First-principles data

Formula	Symmetry	System	Theory	Remark	Result	measured
GaY3O6	Cmc21, orthorhombic	-	HSE	-	theoretical min. direct gap 5.57 eV; theoretical SOC-corrected band gap 5.45 eV	band gap = 5.49 eV (powder, UV-visible absorption)
Nb4Hf4C3N	Pm, monoclinic	NSP calculation	r²SCAN	-	calculated density 10.54 g/cm^3; energy of cohesion 7.35 eV/atom; Fermi-level density of states 0.422 per eV per atom	-
Ga3PdZr3	Cmcm, orthorhombic	-	r²SCAN	-	magnetization M 0.00 μB per atom	-
AlZnK2F7	Imma, orthorhombic	-	HSE	-	theoretical min. direct gap 7.72 eV	-
(10-12) GdLa2O3 surface	P-3m1, trigonal	-	r2SCAN+rVV10	-	vacuum work function 2.57 eV	-
ditellurium pentoxide (Te2O5)	P21, monoclinic	(001) slab	r2SCAN+rVV10	-	surface energy 0.71 J/m2	-
Sn7CoBa24O40	I-4, tetragonal	-	r²SCAN	the magnetic order is undecided	maximum local magnetic moment 2.93 Bohr magnetons; saturation magnetisation μ_0M_s 0.04 T; energy change from FM to the most stable non-FM ordering 0.0 meV per magnetic atom	-
CdBi2Te4	R-3m, rhombohedral	NSP calculation	r2SCAN+rVV10	-	formation energy -0.32 eV/atom	-
Sc4N	Pm-3m, cubic	NSP calculation	r²SCAN	-	calculated density 3.38 g/cm^3; energy of cohesion 4.84 eV/atom; Fermi-level density of states 1.718 per eV per atom	-
(103) Co2TaB2 surface	I4/mmm, tetragonal	slab: large	r²SCAN	-	r²SCAN ΔE_ads(O) -1.86 eV	-
AlGa2AsTe3	Cm, monoclinic	-	r2SCAN+rVV10	-	calculated density 5.18 g/cm^3; energy above the lowest-energy combination of other phases 37 meV per atom; energy of cohesion 3.31 eV/atom	-
TlSbO3	R-3	-	a search for surface states (r2SCAN)	-	theoretical band gap of the surface at the semilocal level 2.95 eV	-